First-principles data

| crystal | space group | experiment | method | result |
|---|---|---|---|---|
| Zr6Ni16Ga7 | #225 | - | r2SCAN meta-GGA | absorption of a small sphere in water (400 to 700 nm) 16 μm²/μm³; absorption of a small sphere in water (700 to 1350 nm) 4.9 μm²/μm³ |
| C23H32O6 | #1 | - | r²SCAN+rVV10 shifted to the HSE06 gap | refractive index at 589 nm (at 40° from c) 1.58; refractive index at 589 nm (at 13° from a) 1.65; refractive index at 589 nm (at 36° from b) 1.80 |
| Zr5Sn3C | #193 | volume = 19.82 Å³/atom (diffraction) | r2SCAN meta-GGA | volume 20 Å³/atom |
| Ti2Se3 | R-3c | - | r2SCAN meta-GGA | nearest neighbours (Ti–Se) 2.57 Å |